First-principles data

According to PET-OMAD-S (machine-learned potential), AlIn3AsSb3 [Amm2] has a shear modulus (Hill average) of 21.72 GPa, a Young's modulus (Hill average) of 56.00 GPa, a highest zone-centre vibration of the computed cell of 288.4 cm⁻¹, an energy of mixing from Al4AsSb3 and In4AsSb3 in the Amm2 structure of 18.98 meV/atom, a Poisson's ratio (Hill average) of 0.289 and a Vickers hardness (empirical estimate) of 3.279 GPa. At the DFT (LDA) level, a two-dimensional crystal of Zr₂TiSnN₄Cl₄ [Fmm2] (2 layers) (remark: doubtful) shows an electron affinity of 5.60 eV. At the DFT-PBE level, the (110) surface of ZrSSe [Imma] (5.3 Å film) shows an ionization potential of 5.79 eV. According to DFT-PBE, YCu₂Ge₂ (100) [I4/mmm] (4.0 Å film) (remark: doubtful: it includes the strain energy of another functional's geometry) has a surface energy of 1.23 J/m². According to DFT (LDA), MgGeO₃ [C2/m] has a calculated band gap of 2.61 eV. Experiment gives MgGeO3 (Pbca) an optical gap of 5.68 eV (polycrystal, 295 K, diffuse reflectance). According to DFT-r2SCAN, V substituting for Ti in Hf2TiC3 [P-3m1] (1 in 4) has a density of states within about 0.4 eV of the Fermi level of 0.187 states/eV per atom. At the EAM (force field) level, the (311) surface of Cu [Fm-3m] (12.8 Å film) shows a surface energy of 1.47 J/m². Experimentally, Cu (Fm-3m) has a mean surface energy of 1.65 J/m². At the HSE06@PBE level, CaMgS₂ (112̄0) [R3̄m] (5.7 Å film) shows a calculated smallest direct gap of 2.505 eV. At the vdW-DF-cx level, a neutral H interstitial in rutile NiF₂ [P4₂/mnm] (24-atom cell) (remark: doubtful) shows a net spin moment of the cell of 0.424 μB and a largest spin moment on one atom of 1.566 μB. According to DFT-PBEsol, MoGe (001) [P2₁3] (9.9 Å film) has a work function of 4.27 eV. At the DFT-PBE level, MnFe₂ (0001) [P3̄m1] (7.3 Å film) (remark: doubtful) shows a mean distance to the nearest neighbour of 2.313 Å, a distance between the film's outermost nuclei of 6.152 Å and a shortest distance between two atoms of 2.215 Å. According to PBE+D3(BJ), a Bi atom occupying a W lattice site in NbWSe₄ [P6̄m2] (1 in 4) has a substitution energy of 3.94 eV. At the PBE+D3(BJ) level, LiCuHgI4 [P222] shows a hole mass (harmonic mean over directions) of 0.653 m_e, a shear modulus (Hill average) of 7.24 GPa, a Young's modulus (Hill average) of 19.34 GPa, a highest zone-centre vibration of the computed cell of 331.6 cm⁻¹, an energy of mixing from Cu2HgI4 and Li2HgI4 in the P-42m structure of 3.337 meV/atom and a Poisson's ratio (Hill average) of 0.336. At the DFT-PBE level, Ca2Y2CAs2 [P-6m2] shows a bulk modulus of 59 GPa. According to rev-vdW-DF2, a two-dimensional crystal of MoPI [P6₃mc] (1 layer) has a cleavage energy of 0.93 J/m². At the TPSS level, a neutral N monovacancy (next to 1 Al, 2 Sc and 3 Y) in Y₂ScAlN₄ [P2/m] (32-atom cell, from the pure elements) (remark: doubtful: it includes the strain energy of another functional's geometry) shows a formation energy of 3.35 eV. At the DFT-PBEsol level, SrCa₂F₆ (100) [I4/mmm] (3.9 Å film) shows a calculated band gap of 6.01 eV. According to MACE-MPA-0 (machine-learned potential), a neutral Co-on-Fe antisite in CoFe [P21/m] (32-atom cell, Fe-rich) has a formation energy of 0.13 eV. According to DFT (LDA), hcp Y (112̄0) [P6₃/mmc] (7.2 Å film) has a density of states within about 0.2 eV of the Fermi level of 1.857 states/eV per atom. According to DFT-r2SCAN, the (001) surface of HfTiO4 [C2/m] (13.1 Å film) has a surface energy of 0.68 J/m². According to DFT-PBEsol, a neutral C monovacancy in Zr₂CSn MAX phase [P6₃/mmc] (32-atom cell) has a density of states within about 0.4 eV of the Fermi level of 0.449 states/eV per atom. At the GFN1-xTB (tight binding) level, an Al atom occupying a Cu lattice site in CuBr₂ [C2/m] (under -0.8% of biaxial strain in the (001) plane, 25% Al) (remark: doubtful: the average over energy may be far from the value at the Fermi level itself, and can even change the other way) shows a density of states within about 0.4 eV of the Fermi level of 0.659 states/eV per atom. At the DFT-r2SCAN level, a neutral P monovacancy (site 2 of 3) in GaAlPAs [Pmm2] (24-atom cell) (remark: doubtful: the cells may differ in a second way, such as a distortion that only some of them made, so their differences needn't come from the stated change) shows a calculated widest gap near the Fermi level of 0.407 eV. According to PET-OMat-S (machine-learned potential), a neutral Rb vacancy in RbNiCl3 [P63/mmc] (30-atom cell, from the pure elements) has a formation energy of 3.69 eV. At the PBEsol+D3(BJ) level, tetragonal SiS₂ (110) (10.0 Å film) shows an ionization potential of 6.75 eV. According to SevenNet-0 (machine-learned potential), Ca₄Bi₂O [I4/mmm] has a volume of 27.2 Å³ per atom. According to vdW-DF-cx, a neutral C interstitial in CaIn [I4/mmm] (32-atom cell, In-rich) (remark: doubtful: it includes the strain energy of another functional's geometry) has a formation energy of 1.69 eV. At the r²SCAN+rVV10 level, a sheet of HfTiSe2Te2 [Pm] (2 layers) shows a density of states within about 0.2 eV of the Fermi level of 0.283 states/eV per atom. At the vdW-DF level, WNi₄ [I4/m] shows a density of states within about 0.2 eV of the Fermi level of 0.891 states/eV per atom. At the DFT (LDA) level, NiAl₂ (001) [Immm] (4.0 Å film) shows a surface energy of 1.81 J/m². At the AM05 level, Rh substituting for Pd in Na2PdC2 [P-3m1] (1 in 6) shows a net spin moment of the cell of 0.999 μB and a largest spin moment on one atom of 0.579 μB. At the RPBE level, Mn₂Sb (100) [P4/nmm] (7.7 Å film) (remark: not the ground state) shows a density of states within about 0.2 eV of the Fermi level of 0.903 states/eV per atom, a spin polarisation near the Fermi level of -13.98 % and a largest spin moment on one atom of 3.591 μB.